Simulation summary

Formula; Symmetry; Case; Theory; Volume [Å³ per atom]; measured
RuCd2; I4/mcm; -; HSE; 19; -
LaAuTe2; Pnnm; -; BEEF-vdW; 36; -
monocalcium aluminate (CaAl2O4); P21/m; -1.6% isotropic strain within the (001) plane; HSE; 10; unstrained CaAl2O4 (P21/c): volume 12.76 Å³/atom (diffraction)
Pd2CuIn; P4/mmm; -; r2SCAN+rVV10; 15; -
Y6Al2O; Fm-3m; -; SCAN+rVV10; 24; -
CaPd2Ge2; I4/mmm; -; r2SCAN+SOC; 19; -
Sr2TiGeO6; Fm-3m; -; HISS; 11; -
Ti2Mo2Se5Te3; P3m1; +3% isotropic strain within the (0001) plane; vdW-DF3-opt1; 24; -
WPt2Cu; Pmmm; -; GGA-PBEsol; 14; -
ZrW2B2; I4/mmm; -; r²SCAN; 13; -
GeTe3; P4/mmm; -; GGA-PBEsol; 29; -
W3CrSi2C6; P3m1; -; GGA-PBEsol; 12; -